At the DFT-PBE level, CoH in Fm3̄m, No. 225 shows a largest atomic moment of 1.20 μB, a magnetisation of 1.11 T, a size of the spin polarisation at Fermi level of 57 % and a lead of parallel spins over the best other order of 71 meV per magnetic atom. As measured, it has an ordered moment of 1.3 μB (powder, for Co).
At the r2SCAN+U level, Cr₄O₃(AsO₄)₂ in P1̄, No. 2 shows a largest atomic moment of 2.28 μB, a magnetisation of 0.00 T and a lead of parallel spins over the best other order of -91 meV per magnetic atom.
At the DFT-r2SCAN level, Fe₈Rh₃Al in Imm2, No. 44 shows a largest atomic moment of 3.17 μB, a magnetisation of 1.91 T, a size of the spin polarisation at Fermi level of 31 % and a lead of parallel spins over the best other order of 100 meV per magnetic atom.
At the DFT-r2SCAN level, Ti₂FeCoAs₂ in Immm, No. 71 shows a largest atomic moment of 2.64 μB, a magnetisation of 0.51 T, a size of the spin polarisation at Fermi level of 39 % and a lead of parallel spins over the best other order of 5 meV per magnetic atom.